First-principles data

| formula | space group | functional | remark | result | expt. |
|---|---|---|---|---|---|
| MnSnO<sub>3</sub>(OH) | Pc, no. 7 | r²SCAN+rVV10 | - | formation energy from the elements -1.78 eV atom⁻¹ | - |
| Fe<sub>3</sub>GaGe<sub>2</sub> | P6/mmm, no. 191 | r²SCAN | - | V/N 14.6 Å³/atom | - |
| HfNi<sub>4</sub>Cu | F-43m, no. 216 | r²SCAN | - | V/N 12.2 Å³/atom | - |
| manganese fluorotitanate (MnTiF<sub>6</sub>) | Fm-3m, no. 225 | r²SCAN+U | - | max. atomic moment 4.26 Bohr magnetons; volume magnetization μ<sub>0M</sub> 0.00 T; energetic preference for ferromagnetism over the lowest-lying alternative ordering -2 meV per magnetic atom | - |
| Sr<sub>2</sub>FeRhO<sub>6</sub> | P4/mmm, no. 123 | HSE | - | HSE06 band gap 0.00 eV | - |
| Ti2ClF5 | C2/m | r²SCAN+rVV10 | - | bulk modulus 31 GPa | - |
| LiMgAuC<sub>4</sub> | C2, no. 5 | r²SCAN | - | V/N 16.2 Å³/atom | - |
| molybdenum(IV) selenide (MoSe<sub>2</sub>) | P6<sub>3</sub>/mmc, no. 194 | HSE06+D3 | - | formation energy from the elements -0.76 eV atom⁻¹ | formation enthalpy -234.2 kJ/mol (powder, 298.15 K, fluorine-combustion calorimetry) |
| RbSrBrCl<sub>2</sub> | P4/mbm, no. 127 | r²SCAN+rVV10 | - | formation energy from the elements -2.51 eV atom⁻¹ | - |
| HgSnF<sub>8</sub> | Cmmm, no. 65 | r²SCAN+rVV10 | - | V/N 14.2 Å³/atom | - |
| Zr<sub>2</sub>ZnSb<sub>3</sub> | P-4m2, no. 115 | r²SCAN | - | magnetization M 0.00 μ_B/atom | - |
| Au<sub>2</sub>GaSn | P-6m2, no. 187 | r²SCAN | - | calculated density 11.58 g/cm3; decomposition energy ΔE<sub>d</sub> (compound minus competing phases) 36 meV atom⁻¹; cohesive energy per atom 3.37 eV atom⁻¹; DOS at the Fermi level 0.29 per eV per atom | - |
| RbKO | P4/nmm, no. 129 | r²SCAN | - | V/N 22.2 Å³/atom | - |
| NaPt<sub>2</sub>Sb<sub>2</sub> | P4/nmm, no. 129 | r²SCAN | - | magnetization M 0.00 μ_B/atom | - |
| otavite (cadmium(II) carbonate) | - | the Bethe-Salpeter equation (on r²SCAN's bands) | - | BSE binding energy of the lowest singlet exciton 0.975 eV; energy offset ΔE of the lowest optically bright exciton from the lowest singlet state 604 meV; offset above S<sub>1</sub> of the lowest singlet exciton that is not optically dark 113 meV; total oscillator strength density of the lowest-lying bright exciton 0.95 per nm³; oscillator strength of the first bright exciton along its strongest polarization direction 1.4 per nm³; singlet–triplet energy gap ΔE<sub>ST</sub> 281.2 meV | - |
| Ag<sub>2</sub>SnBr<sub>6</sub> | R-3, no. 148 | HSE | - | calculated minimum direct band gap 2.13 eV | - |
| CoWCl<sub>5</sub> | C2/m, no. 12 | r²SCAN+U+rVV10 | - | calculated density 4.35 g/cm3; decomposition energy ΔE<sub>d</sub> (compound minus competing phases) 20 meV atom⁻¹ | - |
| Mg<sub>2</sub>InO<sub>2</sub>(BO<sub>3</sub>) | Pm, no. 6 | r²SCAN | - | modulus of rigidity 74 GPa; Young's modulus 191 GPa | - |
| BaPa<sub>2</sub>O<sub>6</sub> | P-31m, no. 162 | r²SCAN | - | calculated density 6.89 g/cm3; cohesive energy per atom 7.24 eV atom⁻¹ | - |
| K<sub>2</sub>VF<sub>5</sub>·H<sub>2</sub>O | C2/c, no. 15 | r²SCAN+U | the magnetic order is undecided | magnetization M 0.18 μ_B/atom | - |
| β-VO(SO4) | Pnma | r²SCAN+U | - | calculated minimum direct band gap 1.85 eV | - |
| LiRuZn<sub>2</sub> | Fm-3m, no. 225 | r²SCAN | - | V/N 13.2 Å³/atom | - |
| MnBr2 | P2/m | r²SCAN+rVV10 | - | bipolar splitting energy 0.14 eV | - |
| Tm<sub>2</sub>ScAs<sub>2</sub> | P4/mbm, no. 127 | GGA-PBE | - | calculated density 8.05 g/cm3; decomposition energy ΔE<sub>d</sub> (compound minus competing phases) 38 meV atom⁻¹; DOS at the Fermi level 0.84 per eV per atom | - |